Computed values

When tetragonal PtAlIn (P4/nmm) (+2.25% uniaxial strain along [100]) is calculated with rev-vdW-DF2, the atomic volume is 20.0 Å³ per atom.
We ran DFT (PBEsol) on orthorhombic SrAg3 (Pmmn) and found that its lowest optical phonon frequency at Γ (imaginary shown as negative) is 63.54 cm-1.
We ran HSE03 on rhombohedral Pb2AuO2I (R-3m) and found that its theoretical minimum direct band gap is 2.514 eV.
When tetragonal U2PdC2 (I4/mmm) is calculated with DFT-LDA, the DOS within ~0.2 eV of EF is 1.981 states/eV per atom, the spin polarization near the Fermi level is 62.05 %, the polycrystalline shear modulus in the Voigt-Reuss-Hill approximation is 43.55 GPa, the aggregate Young's modulus Y (VRH) is 120.9 GPa, the c11 is 215.2 GPa and the c12 is 184.1 GPa.
When Zn4SSe2Te (C222) is calculated with optPBE-vdW (remark: doubtful: it includes the strain energy of another functional's geometry), the formation energy per atom is -0.68 eV/atom.
When monoclinic In4P2BiSb (Pm) (Pm order with 50% unlike pairs) is calculated with DFT (PBEsol), the formation energy per atom is -0.04 eV/atom.
When hexagonal MnGa2Al6 (P-62m) (+2% uniaxial strain along [0001]) is calculated with r2SCAN meta-GGA, the atomic volume is 15.6 Å³ per atom.
We ran HSE06 hybrid DFT on trigonal TiVSTe3 (P3m1) (on the lattice of TiTaSTe3) and found that its magnetization M is 0.28 μB/atom.
When orthorhombic RbKC2O2 (Cmcm) (-3% uniaxial strain along [010]) is calculated with DD-r2SCANH, the theoretical minimum direct band gap is 5.233 eV.
We ran r2SCAN meta-GGA on davemaoite (CaSiO3) (Pm-3m) (-4.5% uniaxial strain along [001]) and found that its atomic volume is 9.0 Å³ per atom. When unstrained CaSiO3 (P-1) is measured, the volume is 13.36 Å³/atom (diffraction).
We ran HSE06 hybrid DFT on orthorhombic MgCdZnHgS4 (Pmm2) and found that its theoretical minimum direct band gap is 2.195 eV.
We ran HSE06 hybrid DFT on monoclinic CrZrN2 (C2/m) (spins 120° spiral) and found that its magnetization M is 0.00 μB/atom.
We ran WC on tetragonal ZrTiPd2Si2 (P-4m2) (remark: doubtful: it includes the strain energy of another functional's geometry) and found that its formation energy per atom is -0.74 eV/atom.
When SeO2 (Fm-3m) is calculated with rev-vdW-DF2 (remark: doubtful), the ΔE relative to P1 is 507.1 meV/atom.
We ran MACE-MPA-0 (machine-learned potential) on triclinic C8H8O2Te2 (P-1) (remark: doubtful: it includes the strain energy of another functional's geometry) and found that its formation energy per atom is -0.19 eV/atom.
We ran r2SCAN+rVV10+SOC on orthorhombic C2H6Br5SeTa (Cmc21) (at 2 GPa) and found that its atomic volume is 17.4 Å³ per atom.